CaCu₂H₂ (space group P6/mmm, hexagonal) | r2SCAN | D_calc 4.83 g/cm3 | crystal binding energy relative to isolated atoms 3.01 eV atom⁻¹ | density of states at the Fermi energy 0.233 per eV per atom
B₂Os₃Re (space group P3m1, trigonal) | r2SCAN | volume 11.6 A^3/atom
Cr2P2O7 (space group C2/m) | r2SCAN+U | calculated bandgap energy 2.26 eV
CaTe₄Y₂ (space group P3̄m1, trigonal) | HSE06 | calculated smallest direct band-gap energy E_g,dir 2.35 eV
CoI₄Rb₂ (space group P2₁/m, monoclinic) | r2SCAN | maximum spin polarization of the current over all directions 0.0 % | largest altermagnetic splitting between spin-up and spin-down bands 0.00 eV | average AM spin splitting 0.000 eV
CeMnNi₄ (space group F4̄3m, cubic) | r2SCAN | net magnetization 0.84 μB per atom [measured: saturation moment per atom 0.8233 μB (cubic MgCu4Sn-type, 2 K, magnetization)]
CuNi2TeO6 (space group P1) | r2SCAN (remark: the magnetic order is undecided) | maximum local moment m_max 1.63 μ_B | spontaneous magnetization 0.00 T
BrCl₃O (space group P2₁/m, monoclinic) | rev-vdW-DF2 | volume 26.6 A^3/atom
Li3Co2Fe2O8 (space group C2/m) | r2SCAN+U | calculated smallest direct band-gap energy E_g,dir 1.86 eV
LiSiB6 (space group Immm) | PBE | D_calc 2.27 g/cm3 | signed distance to the hull of all other phases (positive above) 40 meV atom⁻¹ | crystal binding energy relative to isolated atoms 5.62 eV atom⁻¹
rutile-type CoF₂ | a study of an altermagnet's splitting in HSE06 (with r2SCAN+U's k-mesh correction) | mean altermagnetic spin-splitting energy calculated with the HSE06 hybrid functional 0.021 eV
BrSTi (space group Pmmn, orthorhombic) | r2SCAN+rVV10 | D_calc 4.06 g/cm3 | signed distance to the hull of all other phases (positive above) 15 meV atom⁻¹ | density of states at the Fermi energy 0.33 per eV per atom